Simulation summary

- cubic Rb2S: PET-OMat-S (machine-learned potential) cell volume per atom 40 Å³/atom [measured: volume 37.31 Å³/atom (diffraction)]
- AlBNP (P3m1), (0001) plane strained biaxially by +2.4%: PBEsol cell volume per atom 12 Å³/atom
- WC-type HfS: MACE-MPA-0 (machine-learned potential) cell volume per atom 17 Å³/atom
- LiPGeO4 (I-4): WC cell volume per atom 14 Å³/atom
- ZnTe (F-43m): PBEsol cell volume per atom 28 Å³/atom [measured: volume 28.22 Å³/atom (diffraction)]
- HfPtSi (F-43m), (111) plane strained biaxially by +0.75%: RPBE cell volume per atom 19 Å³/atom [measured: unstrained HfPtSi (Pnma): volume 15.91 Å³/atom (diffraction)]
- AuGa2 (Fm-3m), (001) plane strained biaxially by -1.5%: r²SCAN cell volume per atom 19 Å³/atom [measured: unstrained AuGa2 (Fm-3m): volume 18.57 Å³/atom (diffraction)]
- YAg2B2C (I4/mmm): PBEsol cell volume per atom 13 Å³/atom
- ZrTi2NbN4 (P4mm): PBE cell volume per atom 11 Å³/atom
- wurtzite CdS (P6_3mc): PBEsol cell volume per atom 25 Å³/atom [measured: volume 25.12 Å³/atom (diffraction)]
- hcp Mg (P6_3/mmc): PET-OMAD-S (machine-learned potential) cell volume per atom 22 Å³/atom [measured: volume 23.24 Å³/atom (diffraction)]
- 3C-SiC, under uniaxial strain of +1.2% in the [110] direction: PBEsol cell volume per atom 10 Å³/atom [measured: unstrained SiC (F-43m): volume 10.35 Å³/atom (diffraction)]